Calculated properties

Formula; Symmetry; Case; Theory; Remark; Theoretical band gap [eV]; measured
double perovskite La2NaO6Ta; -; +3% uniaxial strain along [100]; r2SCAN+SOC; -; 4.50; -
BaLu2As2; I4/mmm; on the lattice of BaSc2As2; DFT-HSE06; -; 0.00; -
tetragonal MgTiZr2; P4/mmm, #123; -; r2SCAN-L; -; 0.00; -
monoclinic Pb2SSeTe2Zn2; Pm, #6; on the lattice of Pb2Sn2SeSTe2; DFT-HSE06; doubtful: a control may not isolate what it is meant to, or may not be quite as described; 0.94; -
orthorhombic Ag2AsO8PSr2; Amm2, #38; +2% uniaxial strain along [010]; DD-RSH-CAM; doubtful: the differences between the cells may be largely numerical noise or rounding; 5.47; -
monoclinic Hg3I3Sb; Pm, #6; -; LAK; -; 0.61; -
1T-HfSe2; P-3m1; +1% uniaxial strain along [0001], other dimensions held; HSE06+D3(BJ); -; 1.16; unstrained HfSe2 (P-3m1): band gap = 1.1 eV
tetragonal Ge2Ru3Ta; P4/mmm, #123; +1.6% uniaxial strain along [001], other dimensions held; DFT-r2SCAN; -; 0.00; -
TiS2; R-3m; -; r2SCAN+D3(BJ)+SOC; doubtful: the gap is so narrow that the bands may be crossed or inverted; 0.03; TiS2 (1T, P-3m1): band gap = 0.17 eV
tetragonal Ge2SnTe2Ti; P4mm, #99; +2.4% uniaxial strain along [001], other dimensions held; DFT-PBEsol; -; 0.00; -
GeAsSe; Pnna; -; DFT-PBEsol; -; 1.45; -
RbGeSbBr6; P312; -1% uniaxial strain along [0001]; DFT-r2SCAN; -; 2.93; -
monoclinic CdHg2STe3Zn; Cm, #8; -; SOGGA11-X; -; 2.23; -
cubic AlF6Sr; Fm-3m, #225; +1.2% biaxial strain in the (001) plane; DFT-HSE06; -; 0.00; -
Li2MgHgBi2; P-4m2; -; DFT-HSE06; -; 0.00; -
tetragonal Al2RhSrZn; I4mm, #107; -; optB88-vdW; -; 0.00; -
Ru4GeSi3; R3; at 4 GPa; DFT-HSE06; -; 0.71; -
Sc3InAl2N6; P-3m1; on the lattice of Sc3GaAl2N6; DFT-HSE06; -; 2.25; -
NaYO2; P63/mmc; -2% uniaxial strain along [11-20]; DSH; -; 7.28; -
rhombohedral Hf2PtV3; R-3m, #166; -0.75% uniaxial strain along [0001]; DFT-PBEsol; -; 0.00; -
orthorhombic C4NbTi3; Cmmm, #65; -; WC; -; 0.00; -
orthorhombic Hf3NNi; Cmcm, #63; -; DFT-HSE06; -; 0.00; -
cristobalite-type NOP; I2_12_12_1, #24; -3% biaxial strain in the (010) plane; DFT-HSE06; -; 6.51; -
AgZn2AlSe4; I-42m; -; vdW-DF3-opt2; -; 1.05; -